Simulation summary

Compound & Symmetry & Case & Theory & Atomic volume [Å³ per atom] & experimental value \\
\hline
MgPb4Se5 & C2/m & - & hybrid DFT (HSE06) & 27.7 & - \\
Fe1 Li1 O6 Zr2 & R3 & - & rigid-ion Morse (force field) & 11.5 & - \\
Cd4 S2 Se1 Te1 & I$\bar{4}$2m & - & vdW-DF3-opt2 & 28.6 & - \\
Ti2Pt2NiCuAl2 & P-4m2 & -2% uniaxial strain along [001] & SG4 & 13.9 & - \\
γ-MoC & P$\bar{6}$m2 & -2% biaxial strain in the (0001) plane & HSE03 & 9.8 & - \\
Au4 W1 & R$\bar{3}$m & - & DFT (PBEsol) & 16.6 & - \\
Al4 Ru1 Ti1 & Amm2 & - & r2SCAN+rVV10 & 14.8 & - \\
As4 Se3 & R$\bar{3}$m & at 1.5 GPa & HSE06+D3(BJ) & 20.7 & - \\
Al9 Ni1 Ti2 & P$\bar{1}$ & - & PET-OMat-S (machine-learned potential) & 15.6 & - \\
In1 S2 Sc1 & R$\bar{3}$m & - & DFT (PBEsol) & 21.6 & - \\
Ag8 Hf1 Zr3 & Immm & - & DFT (PBEsol) & 18.2 & - \\
Bi1 Ge2 Sb1 Se5 & Cm & -0.5% uniaxial strain along [100] & DFT (r2SCAN) & 27.5 & - \\
Al2 Ga1 P2 Sb1 & Imm2 & - & DFT (PBEsol) & 22.9 & - \\
MgGa2Te3Se & P1 & - & DFT (r2SCAN) & 30.9 & - \\
La1 Pt1 Zn1 & P$\bar{6}$m2 & - & optB88-vdW & 23.0 & - \\
Cu1 Li1 Zn2 & Immm & - & DFT (r2SCAN) & 12.7 & - \\
CdTl4Sb4Te & R3m & - & HSE12s & 36.7 & - \\
keutschite (AgCu$_2$AsS$_4$) & - & - & hybrid DFT (HSE06) & 19.8 & - \\
La1 Pd2 & Fd$\bar{3}$m & - & DFT (PBEsol) & 19.3 & - \\
Ge1 Si5 Sn2 & Pmm2 & - & PET-OMat-S (machine-learned potential) & 24.2 & - \\
wurtzite ZnS & P63mc & +1.2% uniaxial strain along [11-20] & Stillinger-Weber (force field) & 19.8 & unstrained ZnS (P63mc): volume = 19.81 Å³/atom (diffraction) \\
Pt1 Ta1 & P4/nmm & +1.5% biaxial strain in the (100) plane & PET-OMat-S (machine-learned potential) & 17.1 & - \\
V2RhPt & P4/mmm & - & DFT (r2SCAN) & 13.7 & - \\
Cu1 La1 Mg1 P2 & P3m1 & -1.6% biaxial strain in the (11-20) plane & DFT (PBEsol) & 19.6 & - \\